SevenNet-l3i5 (machine-learned potential) gives trigonal Li$_2$SrPbP$_2$ (space group P-3m1, trigonal) a G$_{VRH}$ of 27.95 GPa, a Young's modulus E in the Hill approximation of 69.95 GPa, an elastic tensor component C$_{11}$ of 89.42 GPa, an elastic tensor component C$_{12}$ of 25.36 GPa, an elastic tensor component C$_{13}$ of 31.77 GPa and an elastic tensor component C$_{33}$ of 66.97 GPa.
As measured, unstrained NbCr2 (Fd-3m) has a volume of 14.13 Å³/atom (diffraction). r2SCAN meta-GGA predicts that C15 NbCr$_2$ (ε_[001] = +1.6%, uniaxial) has an average volume per atom of 13.8 Å³/atom.
When unstrained CsO (Immm) is measured, the highest zone-centre phonon is 742 cm⁻¹ (by Raman scattering). GAM predicts that CsO (space group Cmce) (+2.25% uniaxial strain along [010], other dimensions held) (remark: without LO-TO splitting) has a highest optical phonon frequency at Γ of 749 1/cm.
DD-r2SCANH gives trigonal LaGeTaO$_6$ (space group P-31c, trigonal) a calculated VBM–CBM gap of 6.34 eV.